| formula | space group | theory | volume per atom [Å3/atom] | observed |
|---|---|---|---|---|
| CsF2 | I4/mmm | r²SCAN | 21.1 | - |
| NaCN4H3O | No. 51 | PET-MAD-S 1.6+D3(BJ) (machine-learned potential) | 10.1 | volume 10.64 Å³/atom (diffraction) |
| Au1 Pd1 Pt1 Ti1 | No. 119 | PET-OMat-S (machine-learned potential) | 15.8 | - |
| MoSi2-type OsAl2 | - | r²SCAN | 13.8 | - |
| Co2 Cu3 Pt2 | No. 12 | EAM (force field) | 12.1 | - |
| In1 Ru2 Y3 | No. 123 | PET-OMat-S (machine-learned potential) | 22.2 | - |
| Cd1 Hg1 S2 | No. 122 | GGA-PBEsol | 25.0 | - |
| HfVSn2O8 | Immm | r2SCAN+rVV10 | 11.6 | - |